formula, symmetry, case, experimental value, functional, volume [Å³/atom]
V6GaGe (vanadium gallium germanide), "Pm-3, No. 200", -, -, DFT (PBEsol), 13.2
NbW2, I4/mmm, -, -, PET-OMAD-S (machine-learned potential), 16.3
ScInAlN3, P3m1, +0.75% uniaxial strain along [11-20], -, MACE-MPA-0 (machine-learned potential), 11.0
Cd2SeTe, "R3m, No. 160", -, -, Stillinger-Weber (force field), 30.7
Cu2HOI, "Pnma, No. 62", under 4 GPa pressure, -, DFT (PBEsol), 15.2
Cs2TiBr3I3, "R3m, No. 160", -, -, DFT (PBEsol), 37.4
HgZnSiTe4, "I-4, No. 82", -, -, PW91, 33.2
MnPd2Sb (manganese palladium antimonide), "P4/mmm, No. 123", AFM stacking of FM (100) layers, MnPd2Sb (Fm-3m): volume = 16.48 Å³/atom (diffraction), DFT (PBE), 16.9